DFT results

| Formula | Space group | Case | Theory | Calculated band gap [eV] | lab value |
|---|---|---|---|---|---|
| chalcopyrite CuInS2 | I-42d | on the r2SCAN structure | DD-r²SCANH with spin-orbit coupling | 1.1 | band gap 1.5 eV (chalcopyrite) |
| antifluorite Na2Se | Fm-3m | - | r²SCAN0 | 4.0 | - |
| NaYbP2S6 | P-1 | - | optB86b-vdW | 0.0 | - |
| BaZnOS | Cmcm | on the r2SCAN structure | r²SCAN0 | 4.4 | optical gap 3.9 eV (give or take 0.3, at an unstated temperature, by diffuse-reflectance spectroscopy) |